According to PBE, zirconium titanium oxide (Zr2TiO6) [P-3m1, no. 164] has a volume of 10.6 Å³/atom.

According to HSE06@PBE, InB2P3 [R3, no. 146] has a theoretical smallest direct gap of 1.409 eV.

According to PBE+D3(BJ), TiMo2ReS8 [Imm2] (+1% uniaxial strain along [100]) has a longest distance from Ti to its first shell of neighbours of 2.431 Å and a mean transverse strain of -0.186 %.

At the HSE06@PBE level, MgGa2S2Se2 [C2] (+1.5% biaxial strain in the (001) plane) shows a theoretical smallest direct gap of 3.189 eV.

According to HSE06@PBE, a sheet of arsenic triiodide has a theoretical band gap of 2.92 eV.

At the PBE level, hafnium tantalum carbide (HfTa5C6) [C2/m, no. 12] shows a volume of 11.4 Å³/atom.

At the LDA level, h-BN [P63/mmc] (+1.5% biaxial strain in the (0001) plane) shows an energy relative to the unstrained cell of 13.19 meV/atom and a mean in-plane stress, positive in tension of 16.00 GPa.

At the optB88-vdW level, Hg3STe2 [P-3m1, no. 164] shows a density of states within about 0.2 eV of the Fermi level of 0.492 states/eV per atom.

At the PBE0 level, ordered Ge0.5Sn0.5S0.75Se0.25 [Pm, no. 6] (remark: doubtful: the step to a band edge, which was taken from another method's bands, may not hold here) shows a theoretical band gap of 0.97 eV.

At the GW (G₀W₀@PBE) level, alpha-GeTe [R3m] (+2.25% biaxial strain in the (0001) plane, other dimensions held) shows a theoretical smallest direct gap of 1.022 eV.

According to GFN1-xTB (tight binding), InAl3NAs3 [Cm, no. 8] ((001) biaxial strain, ε = +3%) has a volume of 19.8 Å³/atom.

According to PBEsol, NaAuC2N2 [R-3, no. 148] ((0001) biaxial strain, ε = +1%) has an electron effective mass of 0.22 m_e.

When TiSe2 (P-3m1) at ambient pressure is measured, the volume is 21.60 Å³/atom (diffraction). At the GFN1-xTB (tight binding) level, 1T-TiSe2 [P-3m1] (at 4 GPa) (remark: doubtful: it relaxed to a cell whose proportions differ from the given one's by over 8%) shows a volume of 18.3 Å³/atom.

According to PET-MAD-S 1.6 (machine-learned potential), indium gallium phosphide (InGa2P3) [Cm, no. 8] (uniaxial strain ε = +1.5% along [100]) has a volume of 22.2 Å³/atom.

At the PBEsol level, ordered Si0.5Ge0.5 [P2/c, no. 13] shows a formation energy of 0.18 eV/atom.

According to r2SCAN, calcium aluminum gallium selenide (CaAlGaSe4) [I-4, no. 82] has a formation energy of -1.24 eV/atom.

According to SevenNet-l3i5 (machine-learned potential), quaternary Heusler MnCoNiSn has a volume of 13.7 Å³/atom.

At the PBE level, ordered InAs0.5Sb0.5 [P-4m2, no. 115] shows a bulk modulus of 43 GPa.

At the r2SCAN level, Ga4PAs2Sb [Pmm2] shows a volume of 23.5 Å³/atom.

At the PBE level, Hf4Zr3C3N4 [I4mm, no. 107] (uniaxial strain ε = -2% along [100]) shows a lattice constant c of 32.41 Å, a density of 10.55 g/cm³, a mean distance to the nearest neighbour of 2.283 Å, a shortest distance from C to its first shell of neighbours of 2.267 Å, a longest distance from C to its first shell of neighbours of 2.327 Å and a mean transverse strain of 0.455 %.

At the MACE-MPA-0 (machine-learned potential) level, LaNdB4C4 [P4/m, no. 83] shows a formation energy of -0.48 eV/atom.

According to PBE, the W-Mn-Fe compound WMnFe4 [P63mc, no. 186] has a magnetic moment of 1.04 μB/atom.

In experiments on SiO2 (P42/mnm), the shear modulus is 220 GPa (ultrasonic sound velocities), the Young's modulus is 536.2 GPa (single crystal, Hill average of measured single-crystal constants), the C11 is 453 GPa (stishovite (rutile structure), 298 K), the C12 is 199 GPa (single crystal, Brillouin scattering), the C13 is 203 GPa (stishovite (rutile structure), 298 K) and the C33 is 762 GPa (single crystal, Brillouin scattering). At the MACE-MPA-0 (machine-learned potential) level, stishovite (silica) [P42/mnm, no. 136] shows a shear modulus (Hill average) of 202.3 GPa, a Young's modulus (Hill average) of 489.5 GPa, an elastic constant C11 of 410.3 GPa, an elastic constant C12 of 165.9 GPa, an elastic constant C13 of 193.1 GPa and an elastic constant C33 of 682.5 GPa.

At the PET-OMat-S (machine-learned potential) level, iron nickel phosphide (FeNiP) [Pm, no. 6] shows a lowest optical phonon at the zone centre (negative if imaginary) of 93.73 cm⁻¹.